Computed values

ZnHgSeTe in P3m1 / SevenNet-0 (machine-learned potential) / lowest zone-center optical phonon frequency (negative if imaginary): 32.55 cm-1
IrMoO4 in Cmmm, pressurized to 15 GPa / PBE (remark: not the ground state) / mean atomic volume: 10.6 Å³ per atom
TbCoIrGe2 in P4/nmm / PBE / E_f: -0.62 eV atom⁻¹
SnBi in Pm-3m / PBE / mean atomic volume: 29.8 Å³ per atom
CdHgPBr in Pmm2, +1.5% [010] uniaxial strain, lateral dimensions fixed / PBEsol (remark: without LO-TO splitting) / highest optical phonon frequency at Γ: 359 cm-1
SiGe in R-3m, under biaxial strain of +2% in the (0001) plane, other dimensions fixed / HSE06 / calculated minimum direct band gap: 0.781 eV
Ni3Au in Fm-3m / PET-OMat-S (machine-learned potential) / E_f: 0.15 eV atom⁻¹
Pb3Si4Ge7 in Cm / PBEsol / ⟨dNN⟩ (Pb site, 4-fold coordination): 2.687 Å
In2PSb in P-4m2 / r²SCAN / mean atomic volume: 30.2 Å³ per atom
Mg2SiO4 in Fd-3m / HSE06 / calculated band gap Eg: 6.91 eV; vs observed: Mg2SiO4 (forsterite, Pnma): band gap = 8.7 eV (300 K, normal-incidence specular reflectance)
Co2TiWO8 in Amm2 / HSE06 (remark: not the ground state) / net magnetization: 0.67 μ_B/atom
magnesium germanium nitride in P3m1, under uniaxial strain of +1.6% in the [0001] direction / HSE06 / calculated band gap Eg: 1.19 eV; vs observed: MgGeN2 (Pna21): band gap = 4.28 eV (film, optical transmittance)
ZrTa in Cmmm / EAM (force field) / mean atomic volume: 20.3 Å³ per atom
B3 aluminum antimonide, under uniaxial strain of +0.8% in the [110] direction / PBE / mass density: 4.092 g/cm3 / average nearest-neighbour interatomic distance: 2.693 Å / smallest first-neighbour distance of antimony: 2.693 Å / maximum first-shell Sb–neighbour separation r_max: 2.699 Å / avg. transverse strain εT: -0.196 %; vs observed: unstrained AlSb (F-43m): density = 4.26 g/cm³ (300 K)
InAlN2 in P3m1, +3% uniaxial strain along [0001] / r²SCAN / calculated minimum direct band gap: 0.792 eV; vs observed: Al0.5In0.5N (alloy, wurtzite, P63mc): optical gap = 2.56 eV (film, sputtered on sapphire, degenerate n-type 10^20-10^21 cm-3, Burstein-Moss shifted)
HfWTi2O8 in P-4m2, under biaxial strain of +3% in the (110) plane, other dimensions fixed / CHGNet 0.3.0 (machine-learned potential) / strain energy: 19.48 meV/atom / ⟨σ∥⟩ (tension positive): 7.888 GPa
CoNi4Pd5 in P-6m2, same cell size and shape as CoNi4Cu5 / PBEsol / average nearest-neighbour interatomic distance: 2.461 Å / ⟨dNN⟩ (Pd site, 12-fold coordination): 2.478 Å
Nb2CO2, sheet, -1% biaxial strain in its plane / PBE / work function φ: 5.80 eV
ZrTiCu2 in Cm, under uniaxial strain of +1% in the [001] direction / PBEsol / mean atomic volume: 15.2 Å³ per atom
Nb2S3Se, sheet / PBE / mean density of states in a window of roughly ±0.2 eV centred on EF: 0.844 states/eV per atom
B2 MgTl in Pm-3m, +1.5% biaxial strain in the (001) plane, other dimensions held / PBEsol / lowest zone-center optical phonon frequency (negative if imaginary): 139.5 cm-1
anti-CdI2-type tantalum hemicarbide, (0001) biaxial strain, ε = +2.4% / PBE / calculated band gap Eg: 0.00 eV; vs observed: unstrained Ta2C (P-3m1): band gap = 0 eV (a metal, no gap)
Ga3Al2InN3P3 in P31m, (11-20) biaxial strain, ε = +3% / MS2 / strain energy: 19.75 meV/atom / ⟨σ∥⟩ (tension positive): 6.313 GPa
Sn3S5Se in P3m1 / PBE0@PBE / calculated band gap Eg: 2.16 eV